Computed values

HSE predicts that gamma-CuBr (space group F-43m) (under biaxial strain of +1% in the (001) plane) has a calculated band gap E_g of 1.27 eV. Experiment gives unstrained CuBr (zincblende, F-43m) a band gap of 3.1 eV.

PET-OMat-S (machine-learned potential) gives Ag3In (space group P-3m1) (+1.2% biaxial strain in the (0001) plane) a V/N of 19.8 Å³ per atom. As measured, unstrained Ag3In (Pm-3m) has a volume of 17.79 Å³/atom (diffraction).

MACE-MPA-0 (machine-learned potential) predicts that orthorhombic Sr2SnZrO6 (space group Pmm2) (under an applied pressure of 4 GPa) has a V/N of 14.0 Å³ per atom.

mBJ gives monoclinic LaYO3 (space group C2/m) a calculated band gap E_g of 4.75 eV.